Calculated properties

intermetallic LaAuZn2In [F222, orthorhombic] by SG4 => volume 20.8 Å3/atom
zirconium titanium silicide (ZrTiSi) [P4/nmm, tetragonal] by HISS => DOS within ~0.4 eV of E_F 0.575 states/eV per atom
Ga2Se2Te [I41md, tetragonal], +4.5% equibiaxial strain in (100), other strain components zero by DFT-r2SCAN => total (electronic + ionic) dielectric constant 8.7
In3GaAl2As6 [P3m1] by MS-B86bl (remark: doubtful: it includes the strain energy of another functional's geometry) => E_form -0.33 eV/atom
AlCuSeTe [I212121, orthorhombic] by DFT (LDA) => volume 23.3 Å3/atom
strontium selenide (Sr2Se3) [I41md, tetragonal], at 3 gigapascals by DFT-HSE06 => calculated direct gap E_g,dir 1.176 eV
intermetallic ScIrCoAl [F-43m, cubic] by DFT-HSE06 (remark: without LO-TO splitting) => ω_max(Γ) 331 cm-1
intermetallic Ta5Rh [P4/mmm, tetragonal], biaxially strained by -2% in the (001) plane by DFT-PBEsol (remark: without LO-TO splitting) => ω_max(Γ) 195 cm-1
AsCu3Se2Te2 [C2, monoclinic] by DFT-r2SCAN => wavenumber of the lowest-lying optical phonon at the Brillouin zone centre (negative if imaginary) 59.10 cm-1
strontium tin telluride (Sr4SnTe5) [I4/mmm, tetragonal], uniaxial strain ∥ [001]: -0.75% by MACE-MPA-0 (machine-learned potential) => volume 36.8 Å3/atom
In4P4SZn [R3m, rhombohedral] by DFT-PBEsol => elastic Debye temperature θ_D 297.8 K
barium strontium calcium telluride (BaSrCa3Te5) [Cm, monoclinic] by BEEF-vdW => volume 36.9 Å3/atom
lutetium aluminum bromide (LuAlBr6) [C2, monoclinic] by r2SCAN+D3(BJ) => hole eff. mass (directional harmonic avg.) 1.323 mₑ, highest phonon frequency at q = 0 for the cell used in the calculation 299.7 cm-1
AgB2CuS4 [I-4, tetragonal], biaxially strained by +2.4% in the (100) plane by DFT-PBEsol => wavenumber of the lowest-lying optical phonon at the Brillouin zone centre (negative if imaginary) 64.47 cm-1
CsF6GeLi [P312, trigonal], biaxially strained by +3% in the (0001) plane by HISS => volume 17.6 Å3/atom
hexagonal La2O3 [P-3m1] by mBEEF => volume 16.4 Å3/atom [experimental value: La2O3 (Ia-3): volume 18.62 Å³/atom (diffraction)]
hafnium copper silicide (HfCuSi2) [P4/nmm, tetragonal] by MS-B86bl => E_form -0.44 eV/atom
scandium tin telluride (Sc3SnTe2) [Immm, orthorhombic] by PET-OMAD-S (machine-learned potential) => volume 24.5 Å3/atom
As3Cd4Cu4P [I4mm, tetragonal] by DFT-PBEsol (remark: without LO-TO splitting) => ω_max(Γ) 282 cm-1
intermetallic AuCaBi [F-43m, cubic] by DFT-r2SCAN => ρ_calc 8.988 g/cm^3, mean NN distance 2.991 Å, lattice parameter along the a axis 6.908 Å, mean bond length between the Ca site and its 4 nearest neighbours 2.991 Å [experimental value: a = 6.851 Å (diffraction)]
hafnium niobium antimonide (Hf2NbSb) [P4/mmm, tetragonal] by DFT-PBEsol => volume 20.1 Å3/atom
Ag2Li2SeTe [P-6m2, hexagonal] by r2SCAN0 => calculated band gap 1.41 eV
HfSe2Te2Zr [P-6m2, hexagonal] by BEEF-vdW => volume 30.4 Å3/atom
Hg3PbS2Te2 [Amm2, orthorhombic] by DFT (LDA) => calculated band gap 0.32 eV